According to PET-OMAD-S (machine-learned potential), BaCaAu2Si2 (Pmm2) has a compression modulus of 63 GPa.
According to GGA-PBEsol, monoclinic HZO (P21/m, No. 11) (remark: doubtful) has an orientationally averaged effective hole mass (harmonic average) of 1.832 m₀.
At the rigid-ion Morse (force field) level, cubic perovskite barium titanate (+3% uniaxial deformation along [111]) shows a mean atomic volume of 13 Å³ per atom. As measured, unstrained BaTiO3 (Pm-3m) has a volume of 12.87 Å³/atom (diffraction).
According to rev-vdW-DF2, hexagonal boron antimonide (P-6m2, No. 187) (remark: doubtful) has a cell length c of 7.563 Å.
At the r2SCAN+D3(BJ) level, BiNbC2 (P63mc) shows an orientationally averaged effective hole mass (harmonic average) of 0.438 m₀.
According to WC, Ag4InBi (R3) has a computed electronic band gap of 0.0 eV.
According to PET-MAD-S 1.6 (machine-learned potential), Hg6SeTe5 (P-3m1) has a mean atomic volume of 28 Å³ per atom.
At the MACE-MPA-0+D3(BJ) (machine-learned potential) level, anatase HfO2 (I41/amd) shows a mean atomic volume of 14 Å³ per atom. Experimentally, HfO2 (P21/c) has a volume of 11.53 Å³/atom (diffraction).